{"compound": "AgCuCdSiSe4", "space_group": "I-4", "system": "+1.2% uniaxial strain along [110]", "method": "SevenNet-0 (machine-learned potential)", "lowest optical-branch frequency at the BZ center (negative for an imaginary mode) [1/cm]": 34.53}
{"compound": "rhombohedral AlTlPAs", "space_group": "R3m", "method": "DFT-PBEsol", "lowest optical-branch frequency at the BZ center (negative for an imaginary mode) [1/cm]": 31.25}
{"compound": "tetragonal MgRbP", "space_group": "P4/nmm", "method": "DFT-PBEsol", "lowest optical-branch frequency at the BZ center (negative for an imaginary mode) [1/cm]": 73.87, "average high-frequency dielectric constant": 6.303, "mean long-wavelength refractive index": 2.511}
{"compound": "tetragonal Al4NSb3", "space_group": "I-42m", "system": "uniaxial strain ∥ [110]: +1.5%", "method": "MACE-MPA-0 (machine-learned potential)", "lowest optical-branch frequency at the BZ center (negative for an imaginary mode) [1/cm]": 64.62}
{"compound": "Rb2CdBr4", "space_group": "I4/mmm", "system": "on the lattice of Rb2CrBr4", "method": "MACE-MPA-0 (machine-learned potential)", "lowest optical-branch frequency at the BZ center (negative for an imaginary mode) [1/cm]": 23.44}
{"compound": "CaSc2ZrO6", "space_group": "R3", "method": "DFT-PBEsol", "lowest optical-branch frequency at the BZ center (negative for an imaginary mode) [1/cm]": 172.5, "average high-frequency dielectric constant": 4.558, "mean long-wavelength refractive index": 2.135, "birefringence (ne − no)": -0.073}
{"compound": "Pb2MgS3", "space_group": "P-3m1", "method": "DFT-r2SCAN", "lowest optical-branch frequency at the BZ center (negative for an imaginary mode) [1/cm]": 46.02, "orientation-averaged phonon thermal conductivity at 300 K [W/(m·K)]": 1.313, "basal-plane (⊥ c) lattice thermal conductivity at T = 300 K [W/(m·K)]": 1.189, "c-axis lattice thermal conductivity at 300 K [W/(m·K)]": 1.560, "isotropic average of the lattice thermal conductivity tensor at 300 K in the absence of isotopic disorder [W/(m·K)]": 1.315}
{"compound": "rhombohedral NiCoHfSi3", "space_group": "R3m", "system": "biaxial ε∥ = +0.5%, (0001) plane", "method": "PET-OMAD-S (machine-learned potential)", "lowest optical-branch frequency at the BZ center (negative for an imaginary mode) [1/cm]": 108.4}
{"compound": "rhombohedral CuCoRu2", "space_group": "R-3m", "method": "PET-OMat-S (machine-learned potential)", "lowest optical-branch frequency at the BZ center (negative for an imaginary mode) [1/cm]": 91.04}
{"compound": "tetragonal Ru2YGeSi", "space_group": "I4mm", "system": "biaxial ε∥ = +2%, (001) plane", "method": "DFT-PBEsol", "lowest optical-branch frequency at the BZ center (negative for an imaginary mode) [1/cm]": 124.9}
{"compound": "SrPdCuGe2", "space_group": "I-4m2", "method": "DFT-HSE06", "lowest optical-branch frequency at the BZ center (negative for an imaginary mode) [1/cm]": 44.58}
{"compound": "Rb2HfBr4I2", "space_group": "C2/m", "method": "DFT-r2SCAN", "lowest optical-branch frequency at the BZ center (negative for an imaginary mode) [1/cm]": 16.79}
{"compound": "RbMgAs3O6", "space_group": "R3", "method": "DFT-PBEsol", "lowest optical-branch frequency at the BZ center (negative for an imaginary mode) [1/cm]": 58.01, "average high-frequency dielectric constant": 3.196, "mean long-wavelength refractive index": 1.788, "birefringence (ne − no)": 0.124}
{"compound": "cubic GaAlCaSr", "space_group": "F-43m", "method": "DFT-HSE06", "lowest optical-branch frequency at the BZ center (negative for an imaginary mode) [1/cm]": 72.15}
{"compound": "monoclinic Si2Ge3C", "space_group": "Cm", "method": "DFT-r2SCAN", "lowest optical-branch frequency at the BZ center (negative for an imaginary mode) [1/cm]": 81.70}
{"compound": "tetragonal NaLiSO4", "space_group": "I-4", "method": "DFT-r2SCAN", "lowest optical-branch frequency at the BZ center (negative for an imaginary mode) [1/cm]": 106.7, "average high-frequency dielectric constant": 2.067, "mean long-wavelength refractive index": 1.438, "birefringence (ne − no)": 0.002, "experiment": "NaLiSO4 (P31c): refractive index 1.495 (powder, at 589 nm, along c, grain immersion in white light)"}
{"compound": "β-MoGe2", "space_group": "I4/mmm", "method": "DFT-PBEsol", "lowest optical-branch frequency at the BZ center (negative for an imaginary mode) [1/cm]": 192.9}
{"compound": "orthorhombic aluminum orthoarsenate", "space_group": "Cmmm", "method": "PET-MAD-S 1.6+D3(BJ) (machine-learned potential)", "lowest optical-branch frequency at the BZ center (negative for an imaginary mode) [1/cm]": 182.1, "orientation-averaged phonon thermal conductivity at 300 K [W/(m·K)]": 50.58, "isotropic average of the lattice thermal conductivity tensor at 300 K in the absence of isotopic disorder [W/(m·K)]": 50.69}
{"compound": "VAl2W3", "space_group": "P4/mmm", "method": "MACE-MPA-0 (machine-learned potential)", "lowest optical-branch frequency at the BZ center (negative for an imaginary mode) [1/cm]": 78.92}
{"compound": "YInO3", "space_group": "P63/mmc", "method": "DFT-HSE06", "lowest optical-branch frequency at the BZ center (negative for an imaginary mode) [1/cm]": 39.04}
{"compound": "Zr2S", "space_group": "P63/mmc", "system": "-0.75% uniaxial strain along [0001]", "method": "DFT (LDA)", "lowest optical-branch frequency at the BZ center (negative for an imaginary mode) [1/cm]": 78.19}
{"compound": "spinel nickel orthogermanate", "system": "12 GPa", "method": "PET-OMat-S (machine-learned potential)", "lowest optical-branch frequency at the BZ center (negative for an imaginary mode) [1/cm]": 160.4}
{"compound": "trigonal Ga6N5P", "space_group": "P31m", "method": "PET-MAD-S 1.6+D3(BJ) (machine-learned potential)", "lowest optical-branch frequency at the BZ center (negative for an imaginary mode) [1/cm]": 124.6, "orientation-averaged phonon thermal conductivity at 300 K [W/(m·K)]": 74.06, "basal-plane (⊥ c) lattice thermal conductivity at T = 300 K [W/(m·K)]": 71.15, "c-axis lattice thermal conductivity at 300 K [W/(m·K)]": 79.86, "isotropic average of the lattice thermal conductivity tensor at 300 K in the absence of isotopic disorder [W/(m·K)]": 81.06}
{"compound": "trigonal Al8CuTiW2", "space_group": "P312", "method": "EAM (force field)", "remark": "doubtful: it relaxed to a cell whose proportions differ from the given one's by over 8%", "lowest optical-branch frequency at the BZ center (negative for an imaginary mode) [1/cm]": 44.23}